With r2SCAN meta-GGA, we obtain for the U-Co-Ga compound UCoGa [P-62m, No. 189] (+2.4% biaxial (0001) strain at constant perpendicular cell length) (remark: doubtful) a magnetization M of 0.54 μB per atom. Experiment gives unstrained UCoGa (P-62m) a saturation moment per atom of 0.1867 μB (1.8 K, spontaneous magnetisation along c).

With DFT (PBEsol), we obtain for MgTaO<sub>2</sub> (magnesium tantalum oxide) [C2/m, No. 12] (remark: doubtful: it relaxed to a cell whose proportions differ from the given one's by over 8%) a density of states N(E) averaged over approximately E<sub>F</sub> ± 0.2 eV of 0.211 states/eV per atom and a ⟨v<sub>F</sub>⟩ of 6.831 10⁵ m/s.

With DFT-LDA, we obtain for the Rb-K-Cd-Bi compound Rb<sub>2</sub>K<sub>2</sub>CdBi<sub>2</sub> [R-3m, No. 166] (+2% biaxial (10-10) strain at constant perpendicular cell length) a calculated band gap of 0.18 eV.

Calculations on CsVN2 [Fd-3m] (+1% uniaxial strain along [110]) with HSE06 hybrid DFT yield a V/N of 17.8 Å^3/atom.

Calculations on Hg<sub>6</sub>S<sub>7</sub>Se<sub>2</sub>TeZn<sub>4</sub> [Pm, No. 6] with B3LYP (remark: doubtful) yield a calculated direct band gap of 0.447 eV.

Calculations on Hf<sub>2</sub>Ni<sub>6</sub>B (hafnium nickel boride) [Fm-3m, No. 225] with PET-OMat-S (machine-learned potential) yield a min. optical phonon freq. at Γ (imag. as negative) of 41.07 1/cm.

Calculations on Cr<sub>6</sub>AgSe<sub>8</sub> (chromium silver selenide) [R-3, No. 148] with r2SCAN meta-GGA yield a density of states N(E) averaged over approximately E<sub>F</sub> ± 0.4 eV of 0.566 states/eV per atom, a shear modulus (VRH average) of 18.24 GPa, a polycrystalline Young's modulus (Hill) of 49.68 GPa, an elastic stiffness constant C<sub>11</sub> of 75.67 GPa, an elastic stiffness constant C<sub>12</sub> of 37.97 GPa and an elastic stiffness constant C<sub>13</sub> of 43.39 GPa.

With EAM (force field), we obtain for the Zr-Co-Cu compound Zr<sub>3</sub>Co<sub>2</sub>Cu [P4/mmm, No. 123] (+0.5% isotropic strain within the (001) plane) a V/N of 16.2 Å^3/atom.

With DFT-LDA, we obtain for C<sub>5</sub>H<sub>8</sub>NO<sub>3</sub>PS [P2<sub>1</sub>/c, No. 14] (remark: doubtful: it includes the strain energy of another functional's geometry) a ΔH<sub>f</sub> of -0.67 eV per atom.

With DFT (PBEsol), we obtain for the Pt-Ir-Al compound PtIr<sub>5</sub>Al<sub>6</sub> [Cmmm, No. 65] a V/N of 13.6 Å^3/atom.

Calculations on the Pd-In compound Pd<sub>7</sub>In [I4/mmm, No. 139] with GFN1-xTB (tight binding) yield an elastic stiffness constant C<sub>44</sub> of 41.67 GPa, a Poisson's ratio from the Hill-averaged bulk and shear moduli of 0.397, an aggregate compressional wave velocity V<sub>P</sub> of 3.950 km/s, a transverse sound velocity v<sub>t</sub> of the polycrystalline aggregate of 1.633 km/s and an elastic Debye temperature θ<sub>D</sub> of 218.8 K.

Calculations on Cd<sub>2</sub>Si (cadmium silicide) [Fm-3m, No. 225] with DFT (PBEsol) yield a ΔH<sub>f</sub> of 0.20 eV per atom.